Calculated properties

Ge$_{5}$C$_{3}$ in P$\bar{4}$3m / DFT (LDA) / compression modulus: 143 GPa
GaInN$_{2}$ in Cm, +5.4% shear strain between [100] and [010] / PBE+D3(BJ) / calculated lowest direct bandgap: 0.301 eV; vs observed: In0.5Ga0.5N (alloy, wurtzite, P63mc): band gap 1.75 eV (film, 295 K, optical absorption)
Sn$_{2}$PbBaO$_{6}$ in I4mm / revTPSS / calculated lowest direct bandgap: 1.225 eV
InZr$_{2}$Si in P6$_{3}$/mmc / DFT-PBEsol / formation energy per atom: -0.46 eV/atom
AlInMn in Fmmm, -2.4% biaxial strain in the (010) plane / PET-OMat-S (machine-learned potential) / E$_{strain}$: 13.84 meV per atom / average in-plane stress (tensile positive): -4.686 GPa
α-manganese(II) sulfide in Fm$\bar{3}$m / DFT-r2SCAN (remark: not the ground state) / compression modulus: 77 GPa; vs observed: bulk modulus 74 GPa (powder, X-ray diffraction in a diamond anvil cell)
Hg$_{2}$SSe in P3m1 / DFT-PBE (remark: doubtful) / stiffness matrix element C44: 11.97 GPa / ν (Hill average): 0.362 / longitudinal wave velocity of the polycrystalline aggregate: 2.947 km/s / isotropic aggregate V$_{S}$: 1.369 km/s / Θ$_{D}$ (elastic): 149.5 K
W$_{2}$Ta$_{2}$Se$_{7}$Te in P1, +2.4% uniaxial strain along [001] / rev-vdW-DF2 (remark: doubtful) / D(E) averaged from about 0.4 eV below to about 0.4 eV above E$_{F}$: 0.478 states/eV per atom